[r2SCAN+rVV10] BaCu2As2 (space group I4/mmm): formation energy per atom = -0.63 eV/atom
[rev-vdW-DF2] Hf2SeBr5 (space group Amm2): crystal density = 5.72 g cm⁻³, E_compound − E_competing phases = 51 meV per atom, Fermi-level density of states = 0.13 per eV per atom
[r²SCAN] Na3NbO4 (space group C2/m) (remark: without LO-TO splitting): highest optical phonon frequency at Γ = 774 1/cm
[r2SCAN+D4] PNCl2 (space group Ibca): atomic volume = 22.7 Å3/atom [expt.: PNCl2 (Pnma): volume 22.48 Å³/atom (120 K, diffraction)]
[r2SCAN, averaged at 300 K] chalcopyrite ZnGeP2: average hole effective mass = 0.39 m0 [expt.: hole mass 0.5 m_e (chalcopyrite)]
[G₀W₀@r2SCAN (with r2SCAN's spin-orbit coupling added)] CaHSI (space group Ima2): calculated direct QP gap (G₀W₀+SOC) = 6.27 eV, calculated Eg,dir − Eg (G0W0+SOC) = 0.28 eV
[r2SCAN+rVV10] epsilon-VO(PO4) (space group Cc): formation energy per atom = -2.47 eV/atom [expt.: VO(PO4) (phase not stated): formation enthalpy -1658.5 kJ/mol (298 K)]
[r2SCAN+rVV10, for one domain at 0 K] BaGeP2Se6 (space group P21): absolute value of the piezoelectric charge constant d33 along the c axis = 0.0 pC/N